DFT results

[r2SCAN] monoclinic Zr2CrWN4 in C2/m: Cr-site bond length averaged over the 6 nearest neighbours = 2.108 Å
[PBEsol] CdHgZn3Se5 in Imm2, +3% biaxial strain in the (001) plane, other dimensions held: energy relative to the unstrained structure = 15.50 meV/atom, avg. in-plane stress (+ = tension) = 3.300 GPa
[DD-RSH-CAM] hexagonal CaCdPH in P63mc: calculated E_g^dir = 2.382 eV
[r2SCAN+D3(BJ)] trigonal TiPt2S5Se in P3m1, under biaxial strain of +2% in the (0001) plane: atomic volume = 19.6 Å3/atom
[HSE06] bcc Cu, at 2 GPa: density of states within about 0.2 eV of the Fermi energy = 0.244 states/eV per atom, average v_F = 13.99 10⁵ m/s, single-crystal elastic constant C11 = 129.8 GPa, single-crystal elastic constant C12 = 139.3 GPa, single-crystal elastic constant C44 = 94.28 GPa
[r2SCAN] CoOF in P41212, spins up-up-down-down (remark: doubtful: the gap is so narrow that the bands may be crossed or inverted): calculated E_g^dir = 0.140 eV
[SevenNet-0 (machine-learned potential)] trigonal Co2Ga3 in P-3m1, +1% strain applied along the [0001] axis: atomic volume = 13.8 Å3/atom
[PBEsol] orthorhombic Ta7W in Cmmm, +1% strain applied along the [100] axis: density of states within about 0.2 eV of the Fermi energy = 1.171 states/eV per atom, energy relative to the unstrained structure = 0.930 meV/atom, longitudinal stress in uniaxial tension (+) or compression (−) = 1.723 GPa
[HSE06+BSE] MgGa2SnO6 in R3: reflectance at 589 nm = 11.83 %, RI at 589 nm = 2.048
[HSE06] Ge in P43212: calculated bandgap energy = 0.98 eV
[SCAN] rhombohedral HgZnO2 in R-3m, -2.4% (10-10) biaxial strain, out-of-plane dimension fixed: CBM effective mass = 0.40 m_e
[HSE06] 4H-GeC in P63mc, -4.5% strain applied along the [0001] axis: calculated E_g^dir = 3.528 eV, directionally averaged hole effective mass (harmonic mean) = 0.383 m_e
[r2SCAN] orthorhombic Ag5Zn3 in Cmmm: density of states within about 0.2 eV of the Fermi energy = 0.260 states/eV per atom
[rSCAN] hexagonal WNi3 in P63/mmc, under biaxial strain of +3.6% in the (11-20) plane: density of states within about 0.2 eV of the Fermi energy = 0.828 states/eV per atom
[r2SCAN+rVV10] WTa3Te8 in P-6m2: density of states within about 0.4 eV of the Fermi energy = 0.535 states/eV per atom
[r2SCAN] orthorhombic AlBiS in Cmc21: atomic volume = 27.6 Å3/atom
[LDA] triclinic C3H7PO2 in P-1, at 1 GPa: directionally averaged hole effective mass (harmonic mean) = 2.143 m_e
[optB88-vdW] monoclinic RhSnTe in P21/c (remark: doubtful: it includes the strain energy of another functional's geometry): heat of formation = -0.37 eV/atom
[PBEsol] tetragonal Ir2NiCuAl2 in P4mm, -1.2% strain applied along the [110] axis: atomic volume = 12.5 Å3/atom
[MACE-MPA-0 (machine-learned potential)] rhombohedral Co2In2Cu in R3m: heat of formation = 0.40 eV/atom
[EAM (force field)] tetragonal Pd2AgCu3 in I4/mmm, I4/mmm ordering, 67% unlike pairs: Γ-point frequency of the computational cell's topmost phonon branch = 219.0 cm-1
[BLYP] tetragonal Mo2Co in I4/mcm, uniaxial strain ∥ [110]: -2.25%, transverse dimensions constant: calculated bandgap energy = 0.00 eV
[PET-OMAD-S (machine-learned potential)] orthorhombic Ge13C in Imm2: G_Hill = 41.52 GPa, Hill-averaged Young's modulus = 104.2 GPa, Poisson's ratio (Hill) = 0.255, Vickers hardness H_V from an empirical formula = 6.270 GPa, polycrystalline longitudinal sound velocity = 4.827 km s⁻¹, shear sound speed (polycrystalline) = 2.767 km s⁻¹
[r2SCAN] tetragonal Mg2AuAlTe4 in I-42m: bulk modulus B = 45 GPa
[WC] tetragonal Ba6MgAu in I4/mmm: density of states within about 0.2 eV of the Fermi energy = 1.212 states/eV per atom
[LAK] tetragonal CaTiIrAl in P4/nmm: heat of formation = -0.41 eV/atom
[r2SCAN+D3(BJ)] monoclinic ZrSn2S4Se2 in C2/m: atomic volume = 24.1 Å3/atom
[PBEsol] orthorhombic La2NiLiSi4 in Amm2: density of states within about 0.2 eV of the Fermi energy = 0.288 states/eV per atom
[r2SCAN] orthorhombic NbAs in Pnma, in the MoAs lattice (remark: doubtful: two programs disagree under PBEsol): extinction coefficient k at 589 nm = 2.538
[r2SCAN] rhombohedral Bi2Te3 in R-3m, at 2 GPa: atomic volume = 32.3 Å3/atom [observed: Bi2Te3 (R-3m) at ambient pressure: volume = 33.95 Å³/atom (diffraction)]
[r2SCAN] Mo3Sb in Pm-3n, +3% biaxial strain in the (001) plane: density of states within about 0.2 eV of the Fermi energy = 0.697 states/eV per atom, energy relative to the unstrained structure = 37.96 meV/atom, avg. in-plane stress (+ = tension) = 11.72 GPa
[HSE06] rhombohedral In2AsPO6 in R3m: heat of formation = -1.55 eV/atom